PBEsol run on MgCd2S2Se (I4mm) finished: volume = 20.0 Å³/atom
r2SCAN run on ScPt6Ga (P4/mmm) finished: volume = 15.3 Å³/atom
PET-OMAD-S (machine-learned potential) run on TaSn2 (Fddd) finished: bulk modulus = 108 GPa
HSE06+BSE run on CIN (R3m) finished: binding energy of the lowest direct exciton = 2.106 eV, energy of the lowest bright exciton = 3.751 eV, refractive index at 589 nm with excitons = 1.958
PET-OMAD-S (machine-learned potential) run on MgHgGe2P4 (I-4) (remark: without LO-TO splitting) finished: top optical phonon = 377 cm-1
revTPSS run on Ga4AlN2As3 (R3m), P = 10 GPa finished: volume = 16.2 Å³/atom
LDA run on Pt2Al3 (P63/mmc) finished: computed band gap = 0.00 eV
MS1 run on EuGe2-type BaSi2, under biaxial strain of -1.5% in the (11-20) plane finished: computed band gap = 0.00 eV; vs measured: unstrained BaSi2 (orthorhombic BaSi2 type, Pnma): band gap = 1.3 eV (300 K, indirect)
revTPSS run on Fe3Pt2Co3 (P-4m2) finished: density of states within about 0.2 eV of the Fermi level = 0.865 states/eV per atom, spin polarisation near the Fermi level = -61.26 %, largest spin moment on one atom = 2.893 μB
rev-vdW-DF2 run on RhTeBr (P3m1) finished: volume = 24.9 Å³/atom
r2SCAN run on AgGaSe2 (P-4m2) finished: bulk modulus = 59 GPa; vs measured: AgGaSe2 (chalcopyrite, I-42d): bulk modulus = 59.8 GPa
r2SCAN0 run on 2H β-CuCNS, uniaxial strain ∥ [1-100]: -1.6% finished: computed smallest direct gap = 4.547 eV; vs measured: CuCNS (rhombohedral beta-CuCNS, R3m): smallest direct gap = 3.84 eV (film, UV-vis absorption)
LDA run on Ti3CrTe6 (R-3) (remark: doubtful: the run may have ended in a false, metastable or unconverged electronic or spin state) finished: net moment = 0.00 μB/atom
PBEsol run on Ba2RhPdSn4 (Amm2) finished: volume = 26.2 Å³/atom
r2SCAN run on V9Mo4 (R-3m) finished: volume = 14.1 Å³/atom
PET-OMat-S (machine-learned potential) run on Ti3MoGe2 (P-3m1) finished: shear modulus (Hill average) = 53.42 GPa, Young's modulus (Hill average) = 143.6 GPa, elastic constant C11 = 236.7 GPa, elastic constant C12 = 147.0 GPa, elastic constant C13 = 65.02 GPa, elastic constant C33 = 358.8 GPa
r2SCAN run on CuCN2 (P63/mmc) finished: density of states within about 0.2 eV of the Fermi level = 0.700 states/eV per atom
optPBE-vdW run on Pt2Al (Pnma) finished: computed band gap = 0.00 eV
r2SCAN run on V15Nb (Cmmm) finished: density of states within about 0.4 eV of the Fermi level = 1.562 states/eV per atom
r2SCAN run on Zr2VCo2Cu (P21/m) finished: density = 7.903 g/cm³, mean distance to the nearest neighbour = 2.530 Å, lattice constant a = 4.830 Å, lattice constant b = 5.086 Å, lattice constant c = 7.103 Å, β of the conventional cell = 92.63 °
PBEsol run on Pb3ZnSe2Te2 (Pmm2) (remark: without LO-TO splitting) finished: top optical phonon = 186 cm-1
PBEsol run on Sc8Ge2N2Se3S (C2/m) finished: density of states within about 0.4 eV of the Fermi level = 0.344 states/eV per atom
DD-PBE0 run on BaZrO3 (I4/mcm), +2.25% shear strain between [110] and [001] finished: computed smallest direct gap = 4.970 eV; vs measured: unstrained BaZrO3 (cubic perovskite, Pm-3m): smallest direct gap = 4.89 eV (UV-visible transmittance)
PBEsol run on Hg2CrAl3O8 (R-3m) finished: net moment = 0.21 μB/atom
PET-MAD-S 1.6 (machine-learned potential) run on K2MgGeS4 (I-42m) finished: shear modulus (Hill average) = 16.57 GPa, Young's modulus (Hill average) = 41.71 GPa, elastic constant C11 = 52.43 GPa, elastic constant C12 = 12.94 GPa, elastic constant C13 = 10.57 GPa, elastic constant C33 = 93.76 GPa
HISS run on Eu2H3Cl (P-3m1), +2.4% biaxial strain in the (0001) plane finished: volume = 16.9 Å³/atom
r2SCAN run on TaMnAl2 (P4/mmm) (remark: doubtful: it relaxed to a cell whose proportions differ from the given one's by over 8%) finished: density of states within about 0.2 eV of the Fermi level = 0.465 states/eV per atom, mean Fermi velocity = 4.551 10⁵ m/s, spin polarisation near the Fermi level = -29.04 %, shear modulus (Hill average) = 79.45 GPa, Young's modulus (Hill average) = 197.7 GPa, elastic constant C11 = 307.4 GPa
PET-OMat-S (machine-learned potential) run on Zn10SeSTe8 (C222) finished: shear modulus (Hill average) = 22.59 GPa, Young's modulus (Hill average) = 58.06 GPa, Poisson's ratio (Hill average) = 0.285, longitudinal speed of sound in a polycrystal = 3.762 km/s, transverse speed of sound in a polycrystal = 2.062 km/s, elastic Debye temperature = 225.7 K
r2SCAN run on In5Al2N3P4 (R3m) finished: volume = 19.6 Å³/atom
r2SCAN run on Li2PbF6 (P321) finished: energy of formation = -2.60 eV/atom
HSE06 run on V3PdN (Pm-3m) finished: Poisson's ratio (Hill average) = 0.407, longitudinal speed of sound in a polycrystal = 6.527 km/s, transverse speed of sound in a polycrystal = 2.583 km/s, elastic Debye temperature = 383.2 K
r2SCANh run on Al3BAs3Sb (Amm2), uniaxial strain ∥ [001]: -1% finished: computed smallest direct gap = 1.494 eV